Simulation summary

CaPbTi2O5Se in Amm2 was studied in PBE, where its lowest optical phonon at the zone centre (negative if imaginary) equals 41.78 cm⁻¹.
Within PET-OMat-S+D3(BJ) (machine-learned potential), rhombohedral In3AlPAs3 in R3m, No. 160 (biaxially strained by +0.75% in the (0001) plane) is found to have a volume of 27 Å³/atom.
Within MACE-MPA-0 (machine-learned potential), tetragonal Pb2HfZrO6 in P4/mmm, No. 123 (at a pressure of 12 GPa) is found to have a lowest optical phonon at the zone centre (negative if imaginary) of -117.8 cm⁻¹.
Within PET-OMAD-S+D3(BJ) (machine-learned potential), hexagonal AlGa3B4N4Sb4 in P-6m2, No. 187 (remark: without LO-TO splitting) is found to have a highest zone-center phonon frequency of 935 cm-1.
A two-dimensional structure of TaIrTe4 (tantalum iridium telluride) (+0.5% equibiaxial in-plane strain) was studied in PBEsol, where its electron affinity equals 4.4 eV.
Within r²SCAN, tetragonal MnFeNi6 in P4/mmm, No. 123 (+3% [001] uniaxial strain) is found to have a calculated band gap of 0.0 eV.
Within r²SCAN, InGa5N6 in Cm (+3% uniaxial strain along [001]) is found to have a mean electron effective mass of 0.14 m_e.
Cd2TeSe in P-4m2 (-4.5% biaxial strain in the (001) plane, other dimensions held) was studied in bond-order (force field), where its lowest optical phonon at the zone centre (negative if imaginary) equals 26.05 cm⁻¹.
Within LDA, hexagonal CdTe (cadmium telluride) in P6_422, No. 181 is found to have a volume of 30 Å³/atom. In the lab, CdTe (F-43m) shows a volume of 34.01 Å³/atom (diffraction).
rhombohedral GaAl3As3Sb in R3m, No. 160 was studied in LDA (remark: doubtful: the gap is so narrow that the bands may be inverted), where its mean electron effective mass equals 0.07 m_e.
Mn6GaAl in Cmmm (+0.8% biaxial strain in the (001) plane) was studied in PET-OMat-S (machine-learned potential), where its volume equals 13 Å³/atom.
rhombohedral YTlO3 in R32, No. 155 was studied in MACE-MPA-0 (machine-learned potential), where its elastic constant C44 equals 33.70 GPa.